Simulation summary

## Sc9ZrIn2 (P4/mmm), Y substituting for Sc (site 1 of 4), 1 in 18
DFT-r2SCAN results
lattice constant a: 4.537 Å
lattice constant c: 13.92 Å
mean distance from the doped site to its 12 nearest neighbours: 3.261 Å
change in volume per atom: 1.286 %

## Heusler Co₂MnGa (Fm3̄m, No. 225), Re substituting for Ga, 25% Re
DFT-PBEsol results
lattice constant a: 5.687 Å
mean distance from the doped site to its 8 nearest neighbours: 2.435 Å
change in volume per atom: 2.729 %

## monoclinic europium(II) iodide
DFT-PBEsol results
lattice constant a: 7.432 Å
lattice constant b: 8.105 Å
lattice constant c: 7.768 Å
experiment: a = 7.632, b = 8.251, c = 7.907 Å (powder XRD, on the paper's own axes)

## coesite (SiO2) (C2/c), Zn substituting for Si (site 1 of 2), 1 in 8
DFT-r2SCAN results
lattice constant a: 7.437 Å
lattice constant b: 12.78 Å
lattice constant c: 7.457 Å
mean distance from the doped site to its 4 nearest neighbours: 1.883 Å
change in volume per atom: 8.297 %

## Ta₅VPt₂ (P4̄m2, No. 115), Cu substituting for Pt, 1 in 8
DFT-r2SCAN results
lattice constant a: 5.127 Å
lattice constant c: 5.063 Å
mean distance from the doped site to its 12 nearest neighbours: 2.823 Å
change in volume per atom: -0.566 %

## AlN (F-43m), Pd substituting for Al, 1 in 27
DFT-r2SCAN results
lattice constant a: 4.387 Å
mean distance from the doped site to its 4 nearest neighbours: 2.085 Å
change in volume per atom: 1.205 %

## TiCo₄Al₅ (P4/mmm, No. 123)
DFT-PBEsol results
lattice constant a: 2.810 Å
lattice constant c: 15.38 Å

## TiMo₂NbS₈ (Imm2, No. 44)
r²SCAN+D3(BJ) results
lattice constant a: 3.247 Å
lattice constant b: 24.41 Å
lattice constant c: 5.632 Å